Simulation summary

intermetallic KMgBi in P4/nmm / PW91 / elastic constant C33: 32.11 GPa / elastic constant C44: 9.74 GPa / Poisson's ratio (Hill average): 0.241 / longitudinal speed of sound in a polycrystal: 2.951 km/s / transverse speed of sound in a polycrystal: 1.725 km/s / elastic Debye temperature: 174.9 K [lab value: Debye temperature 212 K (single crystal, calorimetric, T^3 term of heat capacity)]
2H-WTe2 / DFT (LDA) / elastic constant C33: 76.34 GPa / elastic constant C44: 30.31 GPa / Poisson's ratio (Hill average): 0.194
CaZnO2 in P3m1 / DFT (PBEsol) / elastic constant C33: 128.8 GPa / elastic constant C44: 19.87 GPa / Poisson's ratio (Hill average): 0.393 / longitudinal speed of sound in a polycrystal: 5.757 km/s / transverse speed of sound in a polycrystal: 2.422 km/s / elastic Debye temperature: 335.3 K
ordered GeS0.5Se0.5 in R-3m / optB88-vdW / elastic constant C33: 100.4 GPa / elastic constant C44: 58.54 GPa / Poisson's ratio (Hill average): 0.200 / longitudinal speed of sound in a polycrystal: 4.947 km/s / transverse speed of sound in a polycrystal: 3.030 km/s / elastic Debye temperature: 354.5 K
Cu2ClBr in R-3m / DFT (LDA) / elastic constant C33: 98.07 GPa / elastic constant C44: 15.31 GPa / Poisson's ratio (Hill average): 0.412 / longitudinal speed of sound in a polycrystal: 4.060 km/s / transverse speed of sound in a polycrystal: 1.571 km/s / elastic Debye temperature: 209.6 K
CdZnSn2O6 in R3, R3 order with 54% unlike pairs / DFT (PBEsol) / elastic constant C33: 149.5 GPa / elastic constant C44: 37.76 GPa / highest zone-centre vibration of the computed cell: 654.6 cm⁻¹ / energy relative to the R3 order with 46% unlike pairs: 39.91 meV/atom
ordered Cd0.5Zn0.5S0.5Se0.5 in R3m, on the lattice of HgZnSSe / DFT (PBE) / elastic constant C33: 95.29 GPa / elastic constant C44: 18.50 GPa
CdCl2 in R-3m / rVV10 / elastic constant C33: 27.57 GPa / elastic constant C44: 7.24 GPa
mercury phosphide (HgP2) in P4_32_12 / DFT (PBEsol) / elastic constant C33: 114.0 GPa / elastic constant C44: 36.22 GPa / Poisson's ratio (Hill average): 0.288 / longitudinal speed of sound in a polycrystal: 4.130 km/s / transverse speed of sound in a polycrystal: 2.252 km/s / elastic Debye temperature: 264.4 K
BaTaPO2 in P4/mmm / DFT (r2SCAN) / elastic constant C33: 273.2 GPa / elastic constant C44: 63.51 GPa / Poisson's ratio (Hill average): 0.249 / longitudinal speed of sound in a polycrystal: 5.928 km/s / transverse speed of sound in a polycrystal: 3.425 km/s / elastic Debye temperature: 438.6 K
SiC in R-3m / DFT (LDA) / elastic constant C33: 513.8 GPa / elastic constant C44: 120.8 GPa
tungsten tantalum selenide (WTaSe4) in P-3m1 / rVV10 / elastic constant C33: 57.94 GPa / elastic constant C44: 10.01 GPa
K2Be2AsBi in P-6m2 / DFT (PBEsol) / elastic constant C33: 48.23 GPa / elastic constant C44: 15.60 GPa
CuCsClI in P4/mmm / DFT (PBEsol) / elastic constant C33: 85.33 GPa / elastic constant C44: 2.80 GPa / Poisson's ratio (Hill average): 0.332
LaSc2S4Br in P4/mmm / DFT (r2SCAN) / elastic constant C33: 78.08 GPa / elastic constant C44: 7.69 GPa / Poisson's ratio (Hill average): 0.366 / longitudinal speed of sound in a polycrystal: 5.081 km/s / transverse speed of sound in a polycrystal: 2.339 km/s / elastic Debye temperature: 253.8 K
ordered Cd0.25Zn0.75S in P3m1 / DFT (PBE) / elastic constant C33: 125.1 GPa / elastic constant C44: 22.66 GPa